Computed values

Task: estimate the vdW-DF-cx result for BIn2O12P3 (P6_3/m).
Answer: formation enthalpy -2.2 eV atom⁻¹

Q: What does r2SCAN+D3 give for In2Li2Se6Si (Cc)?
A: The formation enthalpy is -0.9 eV atom⁻¹.

Q: What does rVV10 give for K2Mg(CO3)2 (potassium magnesium carbonate) (R-3m)?
A: The formation enthalpy is -2.0 eV atom⁻¹.

Experiment gives YCu (Pm-3m) a formation enthalpy of -39 kJ/mol.
Task: estimate the r2SCAN+rVV10 result for intermetallic YCu (Pm-3m).
Answer: formation enthalpy -0.2 eV atom⁻¹

When NaFeO2 (Pna21) is measured, the formation enthalpy is -698.3 kJ/mol (orthorhombic, 298 K).
Q: What does r²SCAN give for β-sodium ferrite?
A: The formation enthalpy is -1.8 eV atom⁻¹.

Q: What does PBEsol give for the thallium cadmium iodide Tl4CdI6 (P4/mnc)?
A: The formation enthalpy is -0.6 eV atom⁻¹.

In experiments on MnSO4 (Cmcm), the formation enthalpy is -1064 kJ/mol (298 K).
Task: estimate the vdW-DF3-opt2 result for alpha-manganese sulfate.
Answer: formation enthalpy -1.5 eV atom⁻¹

Task: estimate the PBE0 result for 211 MAX phase AlCTa2.
Answer: formation enthalpy -0.7 eV atom⁻¹

Measurements on WTe2 (Pmn21) find a formation enthalpy of -38 kJ/mol (single crystal, 298.15 K, fluorine combustion calorimetry).
Q: What does PBE+D3 give for WTe2 (Pmn21)?
A: The formation enthalpy is -0.1 eV atom⁻¹.

Q: What does r2SCAN0 give for jamesonite FePb4S14Sb6?
A: The formation enthalpy is -0.5 eV atom⁻¹.

Q: What does PBE give for LuSi (Cmcm)?
A: The formation enthalpy is -0.8 eV atom⁻¹.

As measured, SiI4 (Pa-3) has a formation enthalpy of -199.2 kJ/mol, or -0.4129 eV/atom (298 K).
Task: estimate the r2SCAN-L result for SiI4 (silicon tetraiodide) (Pa-3).
Answer: formation enthalpy -0.4 eV atom⁻¹

Task: estimate the RPA result for the lanthanum silicide La5Si3 (I4/mcm) (based on the r2SCAN crystal structure).
Answer: formation enthalpy -0.6 eV atom⁻¹

Q: What does r²SCAN give for RhSn2 (I4/mcm)?
A: The formation enthalpy is -0.4 eV atom⁻¹.

Q: What does RPA give for intermetallic HfAu (P4/nmm) (based on the r2SCAN crystal structure)?
A: The formation enthalpy is -0.5 eV atom⁻¹.

As measured, Mg2SiO4 (Pnma) has a formation enthalpy of -2170.4 kJ/mol (olivine, 298.15 K).
Task: estimate the PBEsol result for forsterite (magnesium orthosilicate).
Answer: formation enthalpy -2.9 eV atom⁻¹